DFT results

SnPtSe4 (space group Imma)
functional: SCAN
mean atomic volume: 25.3 A^3/atom

monoclinic GeAs (space group C2/m)
functional: rev-vdW-DF2
mean atomic volume: 23.4 A^3/atom

IrMoO5 (space group Amm2), at 8 GPa
functional: r2SCAN meta-GGA
mean atomic volume: 12.6 A^3/atom

Zn6MgSe5Te2 (space group R3m, no. 160), biaxially strained by +0.8% in the (0001) plane
functional: DFT (PBEsol)
mean atomic volume: 24.8 A^3/atom

Ge3SnSe2Te2 (space group P4mm)
functional: r2SCAN meta-GGA
mean atomic volume: 26.5 A^3/atom

PbCu8 (space group I4/mmm, no. 139)
functional: DFT (PBEsol)
mean atomic volume: 12.9 A^3/atom

CaIrO3-type MgGeO3
functional: r2SCAN meta-GGA
mean atomic volume: 9.1 A^3/atom
measured: MgGeO3 (C2/c): volume = 10.88 Å³/atom (293 K, diffraction)

Ru5Co3 (space group Im-3m)
functional: DFT (PBEsol)
remark: doubtful
mean atomic volume: 12.5 A^3/atom

SrGeBr6 (space group Fm-3m)
functional: HSE06 hybrid DFT
mean atomic volume: 42.0 A^3/atom

orthorhombic-II HfO2, biaxially strained by +1.5% in the (001) plane
functional: DFT (PBEsol)
mean atomic volume: 9.8 A^3/atom
measured: unstrained HfO2 (P21/c): volume = 11.53 Å³/atom (diffraction)

K6ZnCdH10 (space group I-42m), -2% biaxial strain in the (001) plane
functional: PET-OMat-S (machine-learned potential)
mean atomic volume: 18.1 A^3/atom

Ga3MnSr (space group Pm-3m, no. 221)
functional: PBE0-1/3
mean atomic volume: 22.5 A^3/atom

NbTaK2O6 (space group P4/mmm, no. 123)
functional: MACE-MPA-0 (machine-learned potential)
mean atomic volume: 13.2 A^3/atom

InSn2AgTe4 (space group Imma, no. 74), Imma ordered phase, 46% dissimilar pairs
functional: r2SCAN meta-GGA
mean atomic volume: 29.5 A^3/atom

Hg4Zn2S3Te3 (space group P3m1), at 3 GPa
functional: r2SCAN meta-GGA
mean atomic volume: 26.9 A^3/atom

TiGeSe4O12 (space group P-1, no. 2)
functional: r2SCAN meta-GGA
mean atomic volume: 15.1 A^3/atom